Formula & Symmetry & Method & Result & lab value \\
\hline
CuTe & Cmcm, #63 & r2SCAN meta-GGA & V/N 24.7 Å³ per atom & CuTe (Pmmn): volume = 21.37 Å³/atom (diffraction) \\
K4HgAs2 & R-3m & HSE06 hybrid DFT & calculated min. direct gap 1.43 eV & - \\
DyRhBe & P6$_3$/mmc, #194 & DFT (PBE) & ρ 8.65 g/cm3; ΔE vs. competing phases 33 meV atom⁻¹; DOS(E$_F$) 0.66 per eV per atom & - \\
FeWN2 & P63/mmc & r2SCAN meta-GGA & net magnetization 1.00 Bohr magnetons per atom & - \\